wolframite nickel tungstate, pressurized to 2 GPa
functional: PET-OMat-S (machine-learned potential)
volume: 11.1 Å³/atom
measured: NiWO4 (P2/c) at ambient pressure: volume = 10.65 Å³/atom (diffraction)

LaGdBiO<sub>2</sub> (#123)
functional: PBEsol
volume: 21.5 Å³/atom

tungsten mononitride (#12)
functional: PBEsol
volume: 10.7 Å³/atom
measured: WN (P-6m2): volume = 10.23 Å³/atom (diffraction)

scandium(III) telluride (#167)
functional: MACE-MPA-0 (machine-learned potential)
volume: 30.5 Å³/atom
measured: Sc2Te3 (Fddd): volume = 29.41 Å³/atom (298 K, diffraction)